Calculated properties

Calculations on ordered NbW0.75Mo0.25 (space group Pm, no. 6) ((001) biaxial strain, ε = -3%) with r²SCAN yield a calculated band-gap energy of 0.0 eV. Experiment gives BaZr0.5Sn0.5O3 (alloy, Pm-3m) a band gap of 4.2 eV (UV-vis diffuse reflectance at room temperature). Calculations on Ba2ZrSnO6 (space group P4/mmm) with PBE0@PBE yield a calculated band-gap energy of 4.2 eV. With GGA-PBEsol, we obtain for Sc2PbHfO6 (space group R-3, no. 148) (under 3 GPa pressure) a calculated band-gap energy of 3.1 eV. Measurements on unstrained HfO2 (phase not stated) find a band gap of 5.8 eV. With GW (G₀W₀@PBE), we obtain for hafnium(IV) oxide (space group P42/nmc, no. 137) ((110) biaxial strain, ε = +1%) a calculated band-gap energy of 6.3 eV. Calculations on AgBi2S3Br (space group P21/m, no. 11) (under uniaxial strain of -2.4% in the [100] direction) with LDA yield a calculated band-gap energy of 0.4 eV. When HgIn2Te4 (I-4) is measured, the band gap is 0.86 eV (defect chalcopyrite (uncertain), 298 K). Calculations on defect chalcopyrite HgIn2Te4 with r²SCAN yield a calculated band-gap energy of 0.9 eV. Measurements on unstrained AlN (wurtzite, P63mc) find a band gap of 6.1 eV (0 K). With HSE06@PBE, we obtain for B1 aluminium nitride ((001) biaxial strain, ε = -1%) a calculated band-gap energy of 5.8 eV. With HSE06@PBE, we obtain for ordered SnS0.5Se0.5 (space group Cm, no. 8) (remark: doubtful) a calculated band-gap energy of 1.2 eV. With r²SCAN, we obtain for ordered Si0.5Sn0.5 (space group P63mc, no. 186) (under uniaxial strain of +2% in the [1-100] direction) a calculated band-gap energy of 0.2 eV. Calculations on ordered HgS0.5Te0.5 (space group P-4m2, no. 115) with PBEsol0 yield a calculated band-gap energy of 0.6 eV. Calculations on Si3C (space group P3m1, no. 156) ((0001) biaxial strain, ε = +2.4%) with GFN1-xTB (tight binding) yield a calculated band-gap energy of 0.0 eV. Calculations on Pd6Ge2Si (space group P-6, no. 174) (+1.5% (0001) biaxial strain, out-of-plane dimension fixed) with revPBE yield a calculated band-gap energy of 0.0 eV. Calculations on L21 AuCuZn2 with r²SCAN yield a calculated band-gap energy of 0.0 eV. In experiments on unstrained GaAs (F-43m), the band gap is 1.42 eV (300 K, bulk). With GGA-PBE, we obtain for gallium monoarsenide (shear strain of +1.5% between the [110] and [001] directions) a calculated band-gap energy of 0.4 eV. When Cu2Se (phase not stated) is measured, the band gap is 1.4 eV. Calculations on dicopper selenide (space group Pn-3m, no. 224) with PBE0 yield a calculated band-gap energy of 3.7 eV. Measurements on SnO2 (phase not stated) find a band gap of 3.5 eV (approximate value, undoped n-type). With GW (G₀W₀@PBE), we obtain for SnO2 (space group P42/nmc) (on the lattice of ZrO2) a calculated band-gap energy of 1.9 eV.